rubidium neodymium telluride RbNdTe2 (R-3m, rhombohedral) by DFT-PBE -> crystal density 5.01 g cm⁻³, energy relative to competing phases -118 meV/atom
MnGeO3 (Pmma, orthorhombic) by PBEsol+DMFT at 600 K, paramagnetic -> largest unscreened (instantaneous) local moment along one axis within DMFT 4.84 Bohr magnetons, maximum single-axis long-lived local moment of the paramagnetic phase from DMFT 4.8 Bohr magnetons, DMFT band gap in the paramagnetic phase 3.2 eV
calcium lanthanum telluride CaLa2Te4 (R-3m, rhombohedral) by DFT-PBE -> V/N 39.7 Å³ per atom
silver mercury gallium selenide AgHgGaSe3 (C222_1, orthorhombic) by a Pourbaix diagram (r2SCAN, with tabulated energies of ions and oxides) -> maximum fraction of atoms other than O and H dissolved or released as gas at pH 7 between −0.7 and 0.7 V 50 %, volume of oxygen-bearing solid products relative to the original volume at the maximum Pourbaix decomposition energy (pH 7, −0.7 to 0.7 V) 0.0, maximum Pourbaix decomposition energy at pH 7 from −0.7 to 0.7 V 0.44 eV atom⁻¹